First-principles data

Co-Pd-Pt compound Co₂PdPt₅ [I4/mmm, tetragonal], [001] axis strained uniaxially by -1.2% by r²SCAN+rVV10 => cell volume per atom 14.2 Å³ per atom
Hf2Ni2GaSb [I-42d] by r²SCAN => formation energy from the elements -0.72 eV per atom
CdIr2Sn2 [P-3m1] by r²SCAN (remark: without LO-TO splitting) => maximum zone-center phonon frequency (no LO-TO splitting) 190 cm-1
L10 NiFe by TPSS => near-Fermi-level density of states (DOS, window half-width ≈ 0.2 eV) 0.603 states/eV per atom, average band velocity magnitude at EF 4.757 10⁵ m/s, spin polarisation in the vicinity of the Fermi level -43.35 %, largest atomic spin magnetic moment 2.633 Bohr magnetons; vs experiment: Fe0.5Ni0.5 (alloy, Fm-3m): ordered moment = 2.6 μB (for Fe, neutron diffraction and magnetometry)
vanadium zirconium titanium nitride VZr₃Ti₂N₆ [P3̄m1, trigonal] by HSE => near-Fermi-level density of states (DOS, window half-width ≈ 0.4 eV) 0.365 states/eV per atom
metacinnabar (HgS) by GGA-PBEsol => κl,avg (300 K) 1.730 W/(m·K), directionally averaged lattice thermal conductivity at 300 K without isotope scattering 1.735 W/(m·K)
CsRbCu4V2S8 [Pm] by optB88-vdW (remark: doubtful) => average electron effective mass 3.44 m₀
Zn-Ga-Sn compound Zn₅GaSn [P4/mmm, tetragonal] by GGA-PBEsol (remark: without LO-TO splitting) => maximum zone-center phonon frequency (no LO-TO splitting) 188 cm-1
MgZr3N [Pmmm], -3.6% uniaxial strain along [100], other dimensions held by r²SCAN+rVV10 => near-Fermi-level density of states (DOS, window half-width ≈ 0.2 eV) 0.586 states/eV per atom
BaTiMnP₂O [Pmmm, orthorhombic] by r²SCAN => min. optical phonon freq. at Γ (imag. as negative) 70.71 cm-1
Sc2Te [I4/mmm] by PET-OMat-S (machine-learned potential) => stiffness matrix element C44 29.58 GPa, νH 0.299, longitudinal wave velocity of the polycrystalline aggregate 4.568 km s⁻¹, isotropic aggregate VS 2.446 km s⁻¹, θD from elastic constants 286.5 K
Ba-Ag-Al compound Ba₂Ag₂Al [Immm, orthorhombic] by r²SCAN => formation energy from the elements -0.25 eV per atom
SbInO3 [R3c] by r²SCAN (remark: doubtful; without LO-TO splitting) => maximum zone-center phonon frequency (no LO-TO splitting) 722 cm-1
Mg₅ZnSSe₂Te₃ [Pm, monoclinic] by PBEsol0 => calculated E_gap 3.09 eV
NaAlS2 [C2/c] by r²SCAN => calculated E_gap 4.18 eV
Zn-Sm-Y compound ZnSm₂Y [P4mm, tetragonal] by GGA-PBEsol => cell volume per atom 28.1 Å³ per atom
Li-Ti-Pd-In compound LiTiPdIn [F4̄3m, cubic] by WC => calculated E_gap 0.60 eV
Ir-Pd-Cu-Al compound IrPdCuAl [F4̄3m, cubic] by HISS (remark: without LO-TO splitting) => maximum zone-center phonon frequency (no LO-TO splitting) 297 cm-1
Y-Hf-Pt-Ga compound YHfPt₄Ga₂ [P6̄m2, hexagonal] by r²SCAN => basal-plane resistivity due to electron-phonon scattering at 300 K 16.92 μΩ·cm, phonon-limited electrical resistivity ρc at 300 K 64.59 μΩ·cm, EPC constant λ 0.367, electron mean free path at 300 K 7.669 nm
Heusler TiCo₂Al by GGA-PBEsol (remark: without LO-TO splitting) => maximum zone-center phonon frequency (no LO-TO splitting) 353 cm-1
Hf-Ru-Rh-Ga compound HfRuRhGa [F4̄3m, cubic] by HISS => cell volume per atom 14.9 Å³ per atom
FrLiCdTeSe [C222₁, orthorhombic] by PBEsol+SOC => calculated E_gap 1.13 eV
potassium mercury tin selenide K₂HgSnSe₄ [I4̄2m, tetragonal] by r²SCAN => cell volume per atom 29.1 Å³ per atom; vs experiment: volume = 28.27 Å³/atom (diffraction)
strontium aluminum carbide SrAl₂C₂ [P3̄m1, trigonal] by r²SCAN+D3(BJ) => formation energy from the elements -0.27 eV per atom
Ga₄NAs₂Sb [I4̄, tetragonal] by r²SCAN => min. optical phonon freq. at Γ (imag. as negative) 83.04 cm-1
Hg₂Zn₂STe₃ [Pm, monoclinic], external pressure of 2 GPa by HSE => calculated E_gap 0.38 eV
ZrSe2Cl2 [P-1] by rVV10 => cell volume per atom 25.8 Å³ per atom
Zr2Ti2GeSi [P4mm] by r²SCAN => formation energy from the elements -0.83 eV per atom
Zr-Ni compound ZrNi₅ [Cmmm, orthorhombic], [010] axis strained uniaxially by -0.8% by r²SCAN (remark: without LO-TO splitting) => maximum zone-center phonon frequency (no LO-TO splitting) 264 cm-1
Ru [Fm3̄m, cubic] by HSEsol => calculated E_gap 0.00 eV; vs experiment: Ru (phase not stated): band gap = 0 eV (a metal, no gap)
magnesium cadmium zinc oxide Mg₂CdZnO₄ [R3̄m, rhombohedral], external pressure of 15 GPa by r²SCANh => calculated smallest valence-to-conduction band gap at the same k-point 3.646 eV
Ir-Ag-Co compound IrAg₂Co₃ [P2/m, monoclinic] by SevenNet-l3i5 (machine-learned potential) (remark: without LO-TO splitting) => maximum zone-center phonon frequency (no LO-TO splitting) 255 cm-1